r2SCAN+rVV10 gives TiHfCN (P4/mmm) a theoretical energy gap of 0.00 eV.
HSEsol gives the (1 0 0) surface plane of orthorhombic AgInS<sub>2</sub> (7.0 Å thick film) a theoretical energy gap of 2.11 eV. Experimentally, bulk AgInS2 (Pna21) has a band gap of 1.98 eV (300 K, polarized electroreflectance).
DFT (PBEsol) gives Pb<sub>2</sub>SeO<sub>4</sub>F<sub>2</sub> (C2/c) a theoretical energy gap of 2.96 eV.
MVS predicts that the (3 1 1) surface plane of L12 TiPd<sub>3</sub> (7.0 Å thick film) has a theoretical energy gap of 0.00 eV.
DFT (PBEsol) predicts that the (1 0 0) surface plane of Ca<sub>3</sub>Mg<sub>2</sub>Al<sub>7</sub> (C2/m) (13.8 Å thick film) has a theoretical energy gap of 0.00 eV.
HSE06 hybrid DFT gives the (11-20) surface plane of Ta<sub>2</sub>AlC MAX phase (P6<sub>3</sub>/mmc) (6.1 Å thick film) a theoretical energy gap of 0.00 eV. Measurements on bulk Ta2AlC (211 MAX phase, P63/mmc) find a band gap of 0 eV (a metal, no gap).
r2SCAN meta-GGA gives the (0 0 1) surface plane of Sr<sub>8</sub>MgIn<sub>2</sub> (Immm) (16.1 Å thick film) a theoretical energy gap of 0.00 eV.
HSE06 hybrid DFT predicts that the (11-20) surface plane of MoPd<sub>3</sub> (R-3m) (8.2 Å thick film) has a theoretical energy gap of 0.00 eV.
DFT (PBEsol) predicts that the (1 0 0) surface plane of Ca<sub>2</sub>PdH<sub>4</sub> (I4/mmm) (3.5 Å thick film) has a theoretical energy gap of 1.18 eV.
HSE06 hybrid DFT predicts that the (100) surface of CoPSe (P21/c) (16.6 Å film) has a theoretical energy gap of 0.93 eV.
BEEF-vdW gives ordered Hf<sub>0.5</sub>Ti<sub>0.5</sub>As<sub>0.5</sub>P<sub>0.5</sub> (P-3m1) a theoretical energy gap of 0.00 eV.
DFT-LDA gives the (1 0 0) surface plane of SrMg<sub>2</sub>AuGa (I4mm) (6.6 Å thick film) a theoretical energy gap of 0.00 eV.
HSE06 hybrid DFT predicts that ordered Ba<sub>0.5</sub>Sr<sub>0.5</sub>PdTe (Pc) has a theoretical energy gap of 0.87 eV.
DFT (PBEsol) gives Ba<sub>2</sub>CoB<sub>2</sub>O<sub>6</sub> (C2/m) (remark: not the ground state; doubtful: the gap is so narrow that the bands may be crossed or inverted) a theoretical energy gap of 0.08 eV.
DFT (PBEsol) predicts that MgTiZn (P4/nmm) has a theoretical energy gap of 0.00 eV.
TASK gives the (1 1 0) surface plane of Ba<sub>2</sub>PN<sub>3</sub> (Cmcm) (16.4 Å thick film) (remark: doubtful: the result may have an error that comes from the set-up or the analysis) a theoretical energy gap of 1.75 eV.
r2SCAN+rVV10 gives a two-dimensional crystal of ordered HfS<sub>1.5</sub>Se<sub>0.5</sub> (Pm) (1L) a theoretical energy gap of 1.30 eV.
HSE06 hybrid DFT gives the (11-20) surface plane of CaNbB<sub>4</sub> (P6/mmm) (4.6 Å thick film) a theoretical energy gap of 0.00 eV.
HSE06 hybrid DFT gives the (100) surface of Hf2Zr2VN5 (C2/m) (13.7 Å film) a theoretical energy gap of 0.00 eV.
HSE12s predicts that Fe<sub>4</sub>CoGa (P4/mmm) has a theoretical energy gap of 0.00 eV.
HISS gives the (11-20) surface plane of SrCu<sub>2</sub>Se<sub>2</sub> (P-3m1) (8.2 Å thick film) a theoretical energy gap of 2.28 eV.
HISS gives Fe<sub>2</sub>PtPdNi<sub>2</sub> (P4/mmm) a theoretical energy gap of 0.00 eV.
DFT (PBEsol) predicts that the (1 1 0) surface plane of Ti<sub>2</sub>WRu (P4/mmm) (8.7 Å thick film) has a theoretical energy gap of 0.00 eV.
HSE06 hybrid DFT gives RuPd<sub>3</sub>Si<sub>2</sub>Ge<sub>2</sub> (Pm) a theoretical energy gap of 0.00 eV.
r2SCAN+D3(BJ) predicts that a two-dimensional crystal of LiScI<sub>4</sub> (C2/m) (layer count 4) has a theoretical energy gap of 1.85 eV.
HSE06 hybrid DFT predicts that TeO<sub>3</sub> (R-3c) has a theoretical energy gap of 2.92 eV. Experimentally, TeO3 (R-3c) has a band gap of 3.25 eV (VF3-type rhombohedral (phase I, beta-TeO3), powder).
RS-DDH predicts that Al<sub>5</sub>As<sub>3</sub>Se<sub>3</sub> (Pmm2) has a theoretical energy gap of 2.15 eV.
HSE03 predicts that the (10-10) surface of Mg2Pd3Sn (P-3m1) (11.7 Å film) has a theoretical energy gap of 0.00 eV.
r2SCAN meta-GGA gives the (0 0 1) surface plane of Sc<sub>2</sub>TiMnSi<sub>2</sub> (P-4m2) (7.0 Å thick film) (remark: doubtful) a theoretical energy gap of 0.00 eV.
r2SCAN meta-GGA gives InNiF<sub>6</sub> (R-3) (remark: doubtful: the cells may be in different spin or electronic states, so their differences needn't come from the stated change) a theoretical energy gap of 0.86 eV.
HSE06 hybrid DFT predicts that the (1 1 0) surface plane of VMo (Pm-3m) (6.4 Å thick film) has a theoretical energy gap of 0.00 eV.
HSE06 hybrid DFT gives LiTlZnSe2 (C2/m) a theoretical energy gap of 2.18 eV.